ordered InAs0.5Sb0.5 (No. 156), biaxial ε∥ = +1%, (0001) plane by DFT (PBE) -> strain-induced change in total energy 1.814 meV per atom, avg. in-plane stress (+ = tension) 0.862 GPa
WSeTe, sheet by r²SCAN+rVV10 (remark: doubtful) -> E_vac − E_VBM 5.50 eV
ordered Si0.5Sn0.5 (No. 51), -2% uniaxial deformation along [010] by MACE-MPA-0 (machine-learned potential) -> strain-induced change in total energy 1.571 meV per atom, σ (uniaxial, tension positive) -0.922 GPa
L12 SnPt3 by DFT (PBE) -> average DOS within approximately ±0.2 eV of the Fermi level 0.295 states/eV per atom, mean Fermi velocity ⟨vF⟩ 2.994 10⁵ m/s
LiCaMg2 (No. 123), biaxial ε∥ = +1.2%, (001) plane by MACE-MPA-0 (machine-learned potential) -> strain-induced change in total energy 0.591 meV per atom, avg. in-plane stress (+ = tension) 0.306 GPa
Sr2TiTaO6 (P4/mmm) by DFT (PBE) -> average DOS within approximately ±0.2 eV of the Fermi level 0.212 states/eV per atom
TeMoO6 (P4mm) by PET-OMAD-S (machine-learned potential) -> atomic volume 14.3 Å³/atom
ordered PbS0.5Se0.5, 2D slab by HSE06@PBE -> calculated energy band gap 1.87 eV
tantalum(III) nitride (No. 189) by optB86b-vdW -> atomic volume 11.4 Å³/atom; vs lab value: volume = 11.34 Å³/atom (diffraction)
Mg2CdZn2O5 (R3m) by mBJ -> calculated smallest valence-to-conduction band gap at the same k-point 1.980 eV
ordered Ta0.5Nb0.5Ru (No. 99), biaxial ε∥ = +4.5%, (110) plane by r²SCAN+D3(BJ)-ATM -> calculated energy band gap 0.00 eV
T2-MgAl2C2 by revPBE -> atomic volume 11.8 Å³/atom; vs lab value: volume = 11.49 Å³/atom (298 K, diffraction)
TaWCo6 (P-6m2), -3% uniaxial strain along [0001], other dimensions held by DFT (PBE) -> average DOS within approximately ±0.2 eV of the Fermi level 0.872 states/eV per atom
Zr2Ni (No. 140) by DFT (PBEsol) -> average DOS within approximately ±0.2 eV of the Fermi level 1.015 states/eV per atom, orientationally averaged unscreened plasma frequency 3.459 eV, free-carrier plasma energy in the ab plane 3.573 eV, ρ × λ (directional average) 11.62 10⁻¹⁶ Ω m², resistivity–mean free path product in the basal plane 11.19 10⁻¹⁶ Ω m², c-axis resistivity–mean free path product 12.59 10⁻¹⁶ Ω m²
ordered Sr0.5Ca0.5HfO3 (No. 25) by PBE0@PBE -> calculated energy band gap 6.45 eV
GeSc2S2Te2 (No. 119) by MACE-MPA-0 (machine-learned potential) -> ΔHf -0.94 eV per atom